Computed values

tetragonal LaPdGaN in No. 129 was studied in BEEF-vdW, where its volume equals 18 Å³ per atom. Within PET-MAD-S 1.6+D3(BJ) (machine-learned potential), cubic BaZrO3 in Pm-3m (-1% uniaxial strain along [001]) is found to have a volume of 15 Å³ per atom. Experiment gives unstrained BaZrO3 (Pm-3m) a volume of 14.73 Å³/atom (diffraction). wurtzite-stannite Cu2HgSiS4 was studied in PET-OMAD-S (machine-learned potential), where its volume equals 19 Å³ per atom. Within hybrid DFT (HSE06), ScBiS3 in R3c (-0.8% uniaxial strain along [1-100]) is found to have a volume of 24 Å³ per atom. Within rVV10, PtSeS in P2/m is found to have a volume of 21 Å³ per atom. orthorhombic ordered Cs0.5Rb0.5LiHgS2 in No. 35 was studied in DFT-PBEsol, where its volume equals 26 Å³ per atom. trigonal GaSb3As4 in No. 164 was studied in SevenNet-l3i5 (machine-learned potential), where its volume equals 24 Å³ per atom. Within DFT (r2SCAN), tetragonal ordered Sc0.6Ga0.2Al0.2N in No. 107 is found to have a volume of 11 Å³ per atom.